DFT results

With rVV10, we obtain for InGaSe2 (R3m, no. 160) a B_0 of 29 GPa.
With DFT-PBE, we obtain for Al3Ti2 (R-3m, no. 166) a B_0 of 95 GPa.
With DFT (LDA), we obtain for hcp iron (P63/mmc, no. 194) (remark: doubtful) a B_0 of 350 GPa. Experiment gives Fe (bcc, Im-3m) a bulk modulus of 173 GPa.
Calculations on ScMg (Pm-3m, no. 221) (at the lattice parameters of CeMg) with PET-OMat-S (machine-learned potential) yield a B_0 of 25 GPa.
Calculations on Cd3Mg3SSe5 (P3m1, no. 156) with SevenNet-l3i5+D3(BJ) (machine-learned potential) yield a B_0 of 50 GPa.
With MACE-MPA-0 (machine-learned potential), we obtain for LiInO2 (R-3m) a B_0 of 94 GPa.
Calculations on SnSi11 (P3m1, no. 156) with MACE-MPA-0 (machine-learned potential) yield a B_0 of 80 GPa.
With DFT-PBE, we obtain for InGaAs2 (P3m1, no. 156) a B_0 of 50 GPa.
Calculations on AgSe (F-43m, no. 216) with DFT-r2SCAN yield a B_0 of 57 GPa.
Calculations on TaWGe2Si2 (C2/m, no. 12) with PET-MAD-S 1.6 (machine-learned potential) yield a B_0 of 166 GPa.
Calculations on Al2AsBi (P-4m2, no. 115) with SevenNet-0+D3(BJ) (machine-learned potential) yield a B_0 of 58 GPa.
With MACE-MPA-0 (machine-learned potential), we obtain for Sc4HfGeSi2O14 (Cm, no. 8) a B_0 of 125 GPa.
With SevenNet-l3i5 (machine-learned potential), we obtain for In2Al5Sb7 (I-4m2, no. 119) a B_0 of 42 GPa.
Calculations on FeNi2Cu (R3m, no. 160) with EAM (force field) yield a B_0 of 146 GPa.
Calculations on NaPtGe3 (I4mm, no. 107) with PET-OMat-S (machine-learned potential) yield a B_0 of 65 GPa.
With DFT-r2SCAN, we obtain for Li (Fm-3m) a B_0 of 13 GPa. In experiments on Li (bcc, Im-3m), the bulk modulus is 12 GPa.
With optB88-vdW, we obtain for cubic ReO3 (Pm-3m) a B_0 of 247 GPa. Experiment gives it a bulk modulus of 211 GPa (from measured elastic constants).
With DFT-r2SCAN, we obtain for rutile vanadium dioxide (P42/mnm, no. 136) a B_0 of 245 GPa. In the lab, VO2 (monoclinic M1, P21/c) shows a bulk modulus of 194 GPa (single crystal, 300 K, single-crystal XRD equation of state).
Calculations on Mg2Zn3O5 (Imm2, no. 44) with DFT-PBEsol yield a B_0 of 135 GPa.
Calculations on CSi5 (P3m1, no. 156) with DFT-r2SCAN yield a B_0 of 109 GPa.
With PET-MAD-S 1.6 (machine-learned potential), we obtain for In2BAl2As5 (R3m, no. 160) a B_0 of 67 GPa.
With SevenNet-0 (machine-learned potential), we obtain for YTaPt2 (Amm2, no. 38) a B_0 of 160 GPa.
With DFT-PBE, we obtain for CaPbF4 (R-3m, no. 166) a B_0 of 71 GPa.
With DFT-PBEsol, we obtain for SnPbSi6 (R3m, no. 160) a B_0 of 71 GPa.
Calculations on scandium aluminate (ScAlO3) (R3c, no. 161) with SevenNet-0 (machine-learned potential) yield a B_0 of 184 GPa. Experimentally, ScAlO3 (orthorhombic perovskite, Pnma) has a bulk modulus of 218 GPa (298 K).
Calculations on PbGe (F-43m) with PET-OMat-S (machine-learned potential) yield a B_0 of 32 GPa.
With DFT-PBEsol, we obtain for D022 TiAl3 (I4/mmm) a B_0 of 112 GPa. Experimentally, TiAl3 (I4/mmm) has a bulk modulus of 105.6 GPa (tI8, polycrystal, average of single-crystal constants).
Calculations on AlSb (F-43m) with DFT-PBE yield a B_0 of 50 GPa. In the lab, AlSb (F-43m) shows a bulk modulus of 58.2 GPa.
With MACE-MPA-0 (machine-learned potential), we obtain for Ni2Cu3Al3 (P-6m2, no. 187) a B_0 of 130 GPa.
With DFT (LDA), we obtain for ferroelectric lithium niobate (R3c, no. 161) a B_0 of 127 GPa. Experiment gives it a bulk modulus of 115.4 GPa (single crystal, 298 K, constant E, Reuss value from measured single-crystal elastic constants).
Calculations on CdZnO2 (P-6m2) with DFT-PBE yield a B_0 of 115 GPa.
With PET-MAD-S 1.6 (machine-learned potential), we obtain for InBAsSb (R3m, no. 160) a B_0 of 66 GPa.